Calculated properties

* Li2BaSrBi2 intermetallic [C2/m]: MS-PBEl V/N 31.9 Å³/atom
* YbIn2O4 (ytterbium indium oxide) [R-3m]: PET-OMat-S (machine-learned potential) V/N 15.3 Å³/atom
* ScGaAl8N10 (scandium gallium aluminum nitride) [Cm]: PBEsol (remark: doubtful: it relaxed to a cell whose proportions differ from the given one's by over 8%) V/N 10.9 Å³/atom
* Ta4Pb4SeS7 [Cm]: r²SCAN V/N 22.2 Å³/atom
* SrTiO3 (strontium titanium trioxide) [R-3]: PET-OMat-S (machine-learned potential) V/N 13.6 Å³/atom; vs experiment: SrTiO3 (Pm-3m): volume = 11.91 Å³/atom (diffraction)
* AgCuAl3 intermetallic [I4mm]: PET-OMat-S (machine-learned potential) V/N 15.4 Å³/atom
* BaMg5Pt2 intermetallic [Immm]: PBEsol V/N 23.0 Å³/atom
* YTlGeBr6 [P312]: PET-OMat-S (machine-learned potential) V/N 37.8 Å³/atom
* WMo2Cr intermetallic [P4mm]: PET-OMat-S (machine-learned potential) V/N 14.9 Å³/atom
* InSbSe3 [Pnma]: PBEsol V/N 26.5 Å³/atom
* post-perovskite calcium iridate: MACE-MPA-0 (machine-learned potential) V/N 11.6 Å³/atom; vs experiment: volume = 11.29 Å³/atom (2 K, diffraction)
* YNi4P2 (yttrium nickel phosphide) [P4_2/mnm]: PBEsol V/N 12.5 Å³/atom
* MnCo3Ni4Al8 intermetallic [I4/mmm]: PBEsol V/N 11.6 Å³/atom
* Ba4Sr3Ca2 intermetallic [C2/m]: r²SCAN V/N 56.3 Å³/atom
* MoPt3 intermetallic [I4/mmm]: r²SCAN V/N 15.2 Å³/atom
* SrScAs [I4/mmm]: r²SCAN V/N 26.2 Å³/atom
* Zr2Ni2GaSb [I-42d]: PBEsol V/N 17.6 Å³/atom
* Be3Zn3Si5GeAs12 [P1]: PET-MAD-S 1.6 (machine-learned potential) V/N 20.4 Å³/atom
* TaTi5In2 intermetallic [I4/mmm]: r²SCAN+rVV10+SOC V/N 18.0 Å³/atom
* Ti4MoIr5 intermetallic [P4/mmm]: PBEsol V/N 14.6 Å³/atom
* AgF3 (silver(III) fluoride) [Pnma]: PBEsol V/N 16.2 Å³/atom
* LiRuO3 (lithium ruthenium oxide) [R3c]: MACE-MPA-0 (machine-learned potential) V/N 10.0 Å³/atom
* Ti4Mo3 intermetallic [Cm]: PET-MAD-S 1.6 (machine-learned potential) V/N 16.4 Å³/atom
* Cs2ZnSnTe2Se2 [C2]: GAM V/N 39.8 Å³/atom